Computed values

With LDA, we obtain for a neutral S interstitial in Na2Nb2Se3S (P3m1) (32-atom cell) a calculated max. energy gap near E_F of 0.462 eV and a calculated E_LUMO − E_HOMO of 0.462 eV. With DD-PBE0, we obtain for O-site N (NO) (2-fold site) in SrAl2Ge2O8 (No. 147) (substituted fraction x = 1/24) (remark: doubtful: the run may have ended in a false, metastable or unconverged electronic or spin state) a calculated max. energy gap near E_F of 3.409 eV, a calculated E_LUMO − E_HOMO of 0.000 eV and a highest spin magnetic moment among all atomic sites of 0.721 μB. Calculations on Zr-site In (InZr) in K2NiF4-type Ba2ZrO4 (substituted fraction x = 1/5) with HSE yield a calculated max. energy gap near E_F of 4.308 eV, a calculated E_LUMO − E_HOMO of 0.541 eV, a total spin magnetic moment of the cell of 1 μB and a highest spin magnetic moment among all atomic sites of 0.364 μB. Calculations on O-site N (NO) in AcOH (No. 166) (substituted fraction x = 1/8) with HSE yield a calculated max. energy gap near E_F of 2.196 eV, a calculated E_LUMO − E_HOMO of 1.583 eV and a total spin magnetic moment of the cell of 1 μB. Measurements on undoped K2TeBr6 (P21/c) find an optical gap of 2.17 eV (optical). Calculations on Br-site Cl (ClBr) (site 1 of 3) in K2TeBr6 (No. 14) (doped with 4.17% chlorine) with vdW-DF3-opt2 yield a calculated max. energy gap near E_F of 2.404 eV and a calculated E_LUMO − E_HOMO of 2.404 eV. With HISS, we obtain for the neutral Rb vacancy (VRb) in Cs3Rb2AuBi2 (No. 166) (supercell of 32 atoms) a calculated max. energy gap near E_F of 0.930 eV, a total spin magnetic moment of the cell of 1 μB and a highest spin magnetic moment among all atomic sites of 0.067 μB. Experimentally, undoped Mg2Si (antifluorite, Fm-3m) has a band gap of 0.78 eV. Calculations on Mg-site Zr (ZrMg) in antifluorite Mg2Si (doped with 6.25% zirconium) with DD-PBE0 (remark: doubtful: the moment doesn't fit the electron count, so bands are partly filled on this k-mesh) yield a calculated max. energy gap near E_F of 0.343 eV, a calculated E_LUMO − E_HOMO of 0.000 eV, a total spin magnetic moment of the cell of 0.749 μB and a highest spin magnetic moment among all atomic sites of 0.274 μB. Calculations on Se-site S (SSe) (site 8 of 8) in ordered PbZnSe1.6Te0.4 (No. 1) (substituted fraction x = 1/16) with GGA-PBEsol (remark: doubtful: it relaxed to a cell whose proportions differ from the given one's by over 8%) yield a calculated max. energy gap near E_F of 0.682 eV and a calculated E_LUMO − E_HOMO of 0.682 eV. Calculations on vanadium-site Sb (Sb(V)) in MgVO3 (No. 63) (substituted fraction x = 1/6) with HISS (remark: doubtful) yield a calculated max. energy gap near E_F of 2.847 eV. Calculations on Se-site Cl (ClSe) (next to 1 Ge, 3 Li and 2 Zr) in Li2GeZrSe4 (No. 10) (substituted fraction x = 1/16) with HSE yield a calculated max. energy gap near E_F of 0.405 eV and a calculated E_LUMO − E_HOMO of 0.000 eV. In the lab, undoped ZnS (2H, P63mc) shows a band gap of 3.91 eV (2 K, gap at Gamma). With HSE, we obtain for a boron dopant on a zinc site in wurtzite ZnS (P63mc) (substituted fraction x = 1/18) a calculated max. energy gap near E_F of 2.966 eV and a highest spin magnetic moment among all atomic sites of 0.073 μB. Calculations on Mg4Cd8Hg4AsTe15 (No. 1) with HSE yield a calculated max. energy gap near E_F of 1.411 eV and a calculated E_LUMO − E_HOMO of 0.000 eV. Calculations on K-site Cs (CsK) (site 2 of 2) in K4Zr5O12 (No. 164) (substituted fraction x = 1/8) with r2SCAN+D3(BJ) yield a calculated max. energy gap near E_F of 3.688 eV and a calculated E_LUMO − E_HOMO of 3.688 eV. With GGA-PBEsol, we obtain for NaIBr3 (P-1) a calculated max. energy gap near E_F of 1.582 eV and a calculated E_LUMO − E_HOMO of 1.582 eV. Calculations on the neutral Ba vacancy (VBa) (10-fold site) in Ba3InS4Cl (No. 140) (supercell of 36 atoms) with HSE (remark: doubtful: the k-mesh, or the interpolation on it, may be too coarse) yield a calculated max. energy gap near E_F of 3.514 eV. Experiment gives In4Sn3O12 (R-3) an optical gap of 3.5 eV (rough estimate from transmission spectrum, degenerate n-type sputtered film, optical transmission). With HSE, we obtain for Ga substituting for In (site 3 of 4) in In4Sn3O12 (P1) (1 in 8) a calculated max. energy gap near E_F of 2.924 eV and a calculated E_LUMO − E_HOMO of 2.924 eV.